Simulation summary

We ran r2SCAN+rVV10 on Y2NiAs2 (P63/mmc) and found that its volume is 20.4 Å³ per atom. We ran DFT (PBEsol) on ruthenium(IV) oxide (RuO2) (P42/mnm) and found that its volume is 10.3 Å³ per atom. When it is measured, the volume is 10.45 Å³/atom (diffraction). We ran hybrid DFT (HSE06) on RbInP2Se6 (P312) and found that its volume is 33.0 Å³ per atom. When Cs2NaBiCl6 (Fm-3m) is calculated with DFT (r2SCAN), the volume is 32.2 Å³ per atom. Experiment gives it a volume of 31.87 Å³/atom (298 K, diffraction). When Tl4CdI6 (P4/mnc) is calculated with r2SCAN+rVV10, the volume is 36.5 Å³ per atom. In the lab, it shows a volume of 37.12 Å³/atom (diffraction). When Ba3AsBr3 (P2/m) is calculated with DFT (r2SCAN), the volume is 41.8 Å³ per atom. When LaInSiS4 (P21) is calculated with DFT (r2SCAN), the volume is 26.7 Å³ per atom. When L21 Au2CuAl is calculated with DFT (r2SCAN), the volume is 15.1 Å³ per atom. When BaMg2Se3 (Cc) is calculated with DFT (PBEsol), the volume is 28.7 Å³ per atom. When W2MoMn3B4 (Amm2) is calculated with DFT (r2SCAN), the volume is 10.3 Å³ per atom. We ran DFT (r2SCAN) on Tl-2201 (Tl2201) (I4/mmm) and found that its volume is 16.0 Å³ per atom. Measurements on Tl2Ba2CuO6 (Cmce) find a volume of 15.87 Å³/atom (diffraction). We ran DFT (r2SCAN) on Rb2BaS2 (P-3m1) and found that its volume is 35.5 Å³ per atom. We ran DFT (r2SCAN) on Ca4Ga3Al3O13 (P-43n) and found that its volume is 15.3 Å³ per atom. When Zr2TiMoGa2 (Immm) is calculated with DFT (r2SCAN), the volume is 18.0 Å³ per atom. We ran DFT (r2SCAN) on YAuSn (P63mc) (no spin) and found that its volume is 23.5 Å³ per atom. As measured, YAuSn (P63mc) has a volume of 22.87 Å³/atom (diffraction). When Rh2IrZnAl2 (Amm2) is calculated with DFT (r2SCAN), the volume is 13.3 Å³ per atom.